Simulation summary

| Formula | Space group | Theory | Result | experimental value |
|---|---|---|---|---|
| C10H16N2O7 | P1 | HSE06 hybrid DFT | calculated Eg (direct) 4.14 eV; calculated SOC-corrected band gap 4.14 eV | - |
| Sc7Zr3 | C2/m | r2SCAN meta-GGA | crystal density 4.04 g/cm^3 | - |
| Cu2HgI4 | P-42m | HSE06 hybrid DFT | calculated band-gap energy 1.43 eV | Cu2HgI4 (I-42m): band gap 1.96 eV (film, optical measurement) |
| Ni2IrTe4 | C2/m | r2SCAN meta-GGA | Drude plasma energy ħΩ_p 3.56 eV; rms electron group velocity at EF 4.43 ×10⁵ m/s; product of electrical resistivity ρ and carrier mean free path λ 18.5 ×10⁻¹⁶ Ω m²; minimum plasma frequency 2.97 eV; highest plasma frequency ωp in any direction 3.82 eV; best-axis ρλ 15.8 ×10⁻¹⁶ Ω m² | - |
| CaLaB12 | P4/mmm | r2SCAN meta-GGA | imaginary part of the dielectric constant due to interband transitions at 0.5 eV 14; imaginary part of the dielectric constant due to interband transitions at 0.75 eV 7.1; imaginary part of the dielectric constant due to interband transitions at 1 eV 1.9; imaginary part of the dielectric constant due to interband transitions at 1.25 eV 0.78; imaginary part of the dielectric constant due to interband transitions at 1.5 eV 0.40; imaginary part of the dielectric constant due to interband transitions at 2 eV 0.53 | - |
| CrVO4 | C2/m | r2SCAN+U | ⟨q_Bader⟩(Cr) 1.94 e; ⟨q_Bader⟩(V) 2.34 e; ⟨q_Bader⟩(O) -1.07 e | - |
| ordered SrPt2Sn1.5Si0.5 | P-4m2 | r2SCAN meta-GGA | colour parameter L* 83; a* (CIELAB colour) -2; CIE b* 14; CIELAB chroma 14 | - |
| Au5Zn2 | Ibam | r2SCAN meta-GGA | E_f -0.14 eV/atom | - |